With r²SCAN, we obtain for Li at the Na position in NaCuO2 (#12) (1-in-12 replacement) a computed largest gap near E_F of 0.850 eV and a computed E_gap (HOMO-LUMO) of 0.850 eV.
Calculations on WMoSe2Te2 (P3m1) with HSE06 yield a computed largest gap near E_F of 1.156 eV and a computed E_gap (HOMO-LUMO) of 1.156 eV.
Calculations on Bi at the Ge position in half-Heusler TiPtGe (1-in-8 replacement) with LDA yield a computed largest gap near E_F of 0.810 eV and a computed E_gap (HOMO-LUMO) of 0.000 eV.
With PBEsol, we obtain for ScInO3 (R-3) a computed largest gap near E_F of 2.961 eV and a computed E_gap (HOMO-LUMO) of 2.961 eV.
Calculations on a neutral Si vacancy in Ge3Si3N8 (#146) (28-atom supercell) with LDA yield a computed largest gap near E_F of 2.006 eV and a computed E_gap (HOMO-LUMO) of 0.000 eV.
With r²SCAN, we obtain for SnSi5C6 (#156) a computed largest gap near E_F of 1.081 eV and a computed E_gap (HOMO-LUMO) of 1.081 eV.
With HSE06, we obtain for As at the Se position in 1T-SnSSe (11.1% As doping) (remark: doubtful: the moment doesn't fit the electron count, so bands are partly filled on this k-mesh) a computed largest gap near E_F of 0.830 eV, a computed E_gap (HOMO-LUMO) of 0.000 eV, a total spin magnetic moment of the cell of 0.503 Bohr magnetons and a maximum site-projected spin moment of 0.113 Bohr magnetons. When SnSSe (alloy, P-3m1) is measured, the band gap is 1.59 eV (nanostructure, diffuse reflectance).
Calculations on a neutral native O interstitial in ZnO (#44) (32-atom supercell at -4.5% (110) epitaxial strain) with AM05 yield a computed largest gap near E_F of 0.889 eV and a computed E_gap (HOMO-LUMO) of 0.889 eV. Experiment gives undoped ZnO (phase not stated) a band gap of 3.37 eV (direct, bulk, approximate).